First-principles data

Formula	Symmetry	System	Functional	Volume [Å^3/atom]	experiment
AlGa$_{4}$InSb$_{6}$	Cm, monoclinic	(001) biaxial strain, ε = -3%	LDA	27.8	-
Zn2SeTe	P3m1	+3% uniaxial strain along [0001]	SevenNet-l3i5 (machine-learned potential)	27.1	-
In2CTe	R3m	+1% biaxial strain in the (0001) plane	PBEsol	24.8	-
CoAgCu4	Pm	-	PBE	12.8	-
L12 Co$_{3}$Ta	-	-	LDA	11.3	volume 12.36 Å³/atom (diffraction)
YSc2AlN4	I-4m2	-	PET-OMat-S+D3(BJ) (machine-learned potential)	11.5	-
cotunnite-type PbF$_{2}$	-	(001) biaxial strain, ε = +3.6%	vdW-DF-cx	16.7	unstrained PbF2 (Pnma): volume 15.91 Å³/atom (diffraction)
CoFeSr$_{2}$O$_{6}$	P4/mmm, tetragonal	-	PBEsol	10.8	-
TiTaS$_{4}$	P$\bar{6}$m2, hexagonal	-	PBE+D3(BJ)	18.6	-
Cs2SnF6	P-3m1	-	CHGNet 0.3.0 (machine-learned potential)	21.1	-
Nb3VC3Si	P3m1	-	r2SCAN	12.0	-
ThPt2Si2	I4/mmm	-2.4% biaxial strain in the (100) plane	PBEsol	17.2	-
ZnO	F-43m	-	r2SCAN	11.9	ZnO (P63mc): volume 11.90 Å³/atom (298 K, diffraction)
InSc$_{2}$Y$_{2}$N$_{5}$	R3m, rhombohedral	-	MACE-MPA-0 (machine-learned potential)	13.1	-
Ru	-	-	PBE	13.8	volume 13.57 Å³/atom (diffraction)
InS	F$\bar{4}$3m, cubic	-	PBEsol	30.7	InS (Pnnm): volume 23.29 Å³/atom (diffraction)
CeCu2Ge2	I4/mmm	+2.25% biaxial strain in the (001) plane	PET-OMat-S (machine-learned potential)	18.0	-
AuNi$_{3}$	Imm2, orthorhombic	(010) biaxial strain, ε = +1.5%	EAM (force field)	12.8	-
Sn	P6$_{3}$/mmc, hexagonal	-	GFN1-xTB (tight binding)	34.5	Sn (I41/amd): volume 27.05 Å³/atom (diffraction)
hcp Ti	-	-	PBEsol	16.6	volume 17.66 Å³/atom (diffraction)
TiNb3O8	Immm	at 8 GPa	revPBE	11.4	-
ZnPb$_{2}$N$_{2}$	I4/mmm, tetragonal	at 10 gigapascals	PET-OMAD-S (machine-learned potential)	15.8	-
Al$_{5}$YN$_{6}$	P$\bar{3}$m1, trigonal	at 12 gigapascals	r2SCAN	8.8	-
InB$_{3}$P$_{4}$	R3m, rhombohedral	at 3 gigapascals	PBE	14.3	-